Computed values

| crystal | symmetry | system | theory | remark | result | measured |
|---|---|---|---|---|---|---|
| monoclinic Pt5Cu7 | C2/m, #12 | - | r2SCAN | - | lattice parameter along the a axis 8.838 Å; lattice parameter b 8.136 Å; lattice constant c 4.508 Å; volumetric mass density 14.83 g/cm³; average nearest-neighbor distance 2.602 Å; ∠(a, c) of the conventional cell 101.1 ° | - |
| (100)-oriented tetragonal AgAl3 surface | P4/nmm, #129 | 7.2 Å film | HISS | doubtful | average DOS within approximately ±0.2 eV of the Fermi level 0.318 states/eV per atom | - |
| monoclinic Cd2Zn2Te3S | Cm, #8 | - | PBEsol+D3(BJ) | doubtful: it includes the strain energy of another functional's geometry | E_form -0.28 eV atom⁻¹ | - |
| (100)-oriented tetragonal Rb2CuAuCl6 surface | I4/mmm, #139 | 3.5 Å film | HSE06 | - | EA 4.73 eV | - |
| 3R-AgInO2 | - | W_Ag defect, 1 in 7 | PBEsol | - | ΔE_sub 2.16 eV | - |
| ferberite (FeWO4) | - | (001) slab, 7.4 Å film | r2SCAN+rVV10 | - | magnetic moment per atom 0.67 μB per atom | - |
| monoclinic Sr2InSbO6 | C2/m, #12 | P_O defect (3-fold site), 1 in 18 | r2SCAN | - | lattice parameter along the a axis 10.15 Å; lattice parameter b 5.767 Å; lattice constant c 5.848 Å; mean dopant-site bond length (CN = 2) 2.417 Å; atomic volume change ΔΩ/Ω_0 5.228 % | - |
| cubic Mg2YAg | F-43m, #216 | V_Ag^0 defect, 32-atom cell | r2SCAN | - | average DOS within approximately ±0.4 eV of the Fermi level 0.548 states/eV per atom | - |
| (001)-oriented orthorhombic MgRhIn2 surface | Cmcm, #63 | 16.8 Å film | HSEsol | - | average DOS within approximately ±0.2 eV of the Fermi level 0.410 states/eV per atom | - |
| monoclinic PbSnS2 | P21/c, #14 | In_Pb defect, 1 in 8 | rVV10 | - | ΔE_sub 0.64 eV | - |
| zinc-blende ZnS | - | Co_Zn defect, 1 in 27 | r2SCAN | - | lattice parameter along the a axis 5.386 Å; mean dopant-site bond length (CN = 4) 2.301 Å; atomic volume change ΔΩ/Ω_0 -0.207 % | - |
| tetragonal CuInSe2 | I-42m, #121 | - | r2SCAN | - | directional harmonic mean hole mass ⟨1/m_h*⟩⁻¹ 2.635 m_e; G_H 10.79 GPa; isotropic Young's modulus in the Voigt–Reuss–Hill (VRH) scheme 28.11 GPa; single-crystal elastic constant C11 37.60 GPa; single-crystal elastic constant C12 29.09 GPa; single-crystal elastic constant C13 13.22 GPa | CuInSe2 (I-42d): shear modulus = 21.81 GPa (polycrystal, 295 K, from pulse-echo speeds of sound); CuInSe2 (chalcopyrite, I-42d): hole mass = 0.73 m_e, Young's modulus = 68.8 GPa (ultrasound) |
| CaSnF6 | Fm-3m | (001) surface, 12.7 Å film | HSE06 | - | ionization energy 10.88 eV | - |
| orthorhombic HgZnTe2 | Pna21, #33 | Zn_Hg^0 defect, 32-atom cell | HSEsol | - | computed largest energy gap near the Fermi level 0.979 eV; computed occupied-unoccupied gap 0.979 eV | - |
| PdAu8 | - | (110)-cut slab, about 12 Å thick ({100} on the underlying cubic axes), with Cu for the outermost Au | HSE06 | - | computed energy band gap 0.00 eV | - |
| monoclinic Sr5Si4 | C2/m, #12 | - | r2SCAN+D3(BJ)-ATM | - | average DOS within approximately ±0.2 eV of the Fermi level 0.324 states/eV per atom | - |